Calculated properties

ferruccite (sodium fluoborate) by PBE0 → volume per atom 12.3 A^3/atom; vs measured: volume 12.11 Å³/atom (diffraction)
tetragonal FeTe (P4/nmm) by PBE+U → volume per atom 32.9 A^3/atom; vs measured: FeTe (P63/mmc): volume 17.67 Å³/atom (diffraction)
β-MgMoO4 (C2/m) by r2SCAN+D3 (remark: D3 may have made this false) → volume per atom 13.2 A^3/atom; vs measured: volume 13.23 Å³/atom (293 K, diffraction)
orthorhombic thallium(I) selenate (Pnma) by optB86b-vdW → volume per atom 18.7 A^3/atom; vs measured: volume 18.91 Å³/atom (diffraction)
rhombohedral thallous oxide (R-3m) by r2SCAN → volume per atom 23.8 A^3/atom; vs measured: volume 22.51 Å³/atom (diffraction)
β-brass (CuZn) by vdW-DF-cx → volume per atom 12.4 A^3/atom; vs measured: volume 12.77 Å³/atom (diffraction)
monoclinic gallia by AM05 → volume per atom 10.6 A^3/atom; vs measured: volume 10.44 Å³/atom (273 K, diffraction)
chalcopyrite copper aluminum sulfide by r2SCAN → volume per atom 18.4 A^3/atom; vs measured: volume 18.38 Å³/atom (diffraction)
cubic dithallium dicadmium sulfate (P2_13) by r2SCAN+D4 → volume per atom 14.4 A^3/atom; vs measured: volume 14.89 Å³/atom (295 K, diffraction)
hexagonal Mn3Sn (P6_3/mmc) by OFR2 → volume per atom 13.5 A^3/atom; vs measured: volume 15.77 Å³/atom (diffraction)
orthorhombic RuGa2 (Fddd) by vdW-DF2 → volume per atom 16.0 A^3/atom
Pb2O3 (P21/c) by r2SCAN → volume per atom 15.7 A^3/atom; vs measured: volume 15.28 Å³/atom (diffraction)
orthorhombic caesium sulphate by vdW-DF3-opt2 → volume per atom 19.7 A^3/atom; vs measured: volume 20.00 Å³/atom (diffraction)
Heusler Mn2VGa (Fm-3m) by r2SCAN+D3 → volume per atom 13.6 A^3/atom; vs measured: volume 14.15 Å³/atom (diffraction)
Ni2P (P-62m) by LAK → volume per atom 11.2 A^3/atom; vs measured: volume 11.17 Å³/atom (diffraction)
orthorhombic strontium tetraborate (Pmn2_1) by MS2 → volume per atom 8.3 A^3/atom; vs measured: volume 8.42 Å³/atom (diffraction)
monoclinic NaSbS2 (C2/c) by PBE → volume per atom 24.9 A^3/atom; vs measured: NaSbS2 (P-1): volume 23.95 Å³/atom (diffraction)
defect stannite HgIn2Te4 by optB86b-vdW → volume per atom 35.2 A^3/atom; vs measured: HgIn2Te4 (I-4): volume 33.81 Å³/atom (diffraction)
wurtzite magnesium telluride by MS2 → volume per atom 33.7 A^3/atom; vs measured: volume 33.00 Å³/atom (diffraction)
V6O13 (C2/m) by B3LYP → volume per atom 11.7 A^3/atom; vs measured: volume 11.49 Å³/atom (diffraction)
tetragonal copper(II) metaborate (I-42d) by r2SCAN0 → volume per atom 8.7 A^3/atom; vs measured: volume 8.82 Å³/atom (diffraction)
orthorhombic iridium(IV) selenide (Pnma) by PBEsol → volume per atom 19.4 A^3/atom; vs measured: volume 19.35 Å³/atom (diffraction)
Cs2PdSe8 (I41/acd) by PBEsol → volume per atom 32.3 A^3/atom
2-MnP4 (P-1) by vdW-DF-cx → volume per atom 14.3 A^3/atom; vs measured: volume 14.61 Å³/atom (diffraction)